DFT results

At the GGA-PBE level, fcc Ru shows a volume per atom of 13.8 Å3/atom. In experiments on Ru (P63/mmc), the volume is 13.57 Å³/atom (diffraction). At the GGA-PBEsol level, hcp Co (+3.6% biaxial strain in the (0001) plane) shows a lattice parameter a of 2.543 angstrom, a lattice constant c of 3.882 angstrom, a theoretical density of 9.003 g cm⁻³, an average nearest-neighbor distance ⟨d$_{NN}$⟩ of 2.434 angstrom, a shortest Co–neighbor distance in the first coordination shell of 2.434 angstrom and a distance from cobalt to the furthest atom in its first coordination sphere of 2.543 angstrom. Experimentally, unstrained Co (P63/mmc) has a = 2.51, c = 4.09 Å. Experimentally, unstrained Co (α, hexagonal, P63/mmc) has a density of 8.9 g/cm³. At the HSE06@PBE level, ordered Mg$_{0.5}$Cd$_{0.5}$S (space group P3m1) shows a computed direct band gap of 2.846 eV. At the GGA-PBEsol level, LiOsPb$_2$O$_6$ (space group Fm$\bar{3}$m) shows a volume per atom of 12.1 Å3/atom. According to GGA-PBE, Fe$_3$Ni$_5$ (space group Pmm2) (+1% biaxial strain in the (001) plane, other dimensions held) has an average nearest-neighbor distance ⟨d$_{NN}$⟩ of 2.499 angstrom, a shortest Ni–neighbor distance in the first coordination shell of 2.484 angstrom and a distance from nickel to the furthest atom in its first coordination sphere of 2.588 angstrom. At the LDA level, VO$_2$ (space group Pmc2$_1$) (+3% biaxial strain in the (001) plane) (remark: not the ground state) shows a magnetic moment per atom of 0.00 μB per atom. According to PBEsol+U, TiO$_2$ (anatase) (remark: doubtful: it includes the strain energy of another functional's geometry) has an energy relative to the C2/m phase of -15.56 meV/atom. According to GGA-PBE, PrCoNi$_3$C (space group P6/mmm) has a lattice parameter a of 5.117 angstrom and a lattice constant c of 6.809 angstrom. At the LAK level, MgCd2Te3 (space group P3m1) shows a volume per atom of 36.6 Å3/atom. According to GGA-PBEsol, an atomically thin sheet of CrSe$_2$ (on the lattice of VSe2) has an E$_{vac}$ − E$_F$ of 5.16 eV. According to GGA-PBEsol, AgAl$_3$ (space group C2/m) (remark: doubtful: the k-mesh, or the interpolation on it, may be too coarse) has a density of electronic states g(E) within roughly 0.2 eV on either side of the Fermi level of 0.324 states/eV per atom. According to WC, LuMn$_2$Si$_2$ (space group I4/mmm) has a magnetic moment per atom of 0.71 μB per atom.